DFT results

HSE06 hybrid DFT run on A15 Zr3Au (Pm-3n) finished: average volume per atom = 20.8 Å³/atom [measured: volume = 20.64 Å³/atom (diffraction)]
r2SCAN meta-GGA run on beta-AgI (P6_3mc) finished: a-axis lattice constant = 4.650 angstrom, c = 7.594 angstrom [measured: a = 4.58, c = 7.494 Å (wurtzite, 298 K)]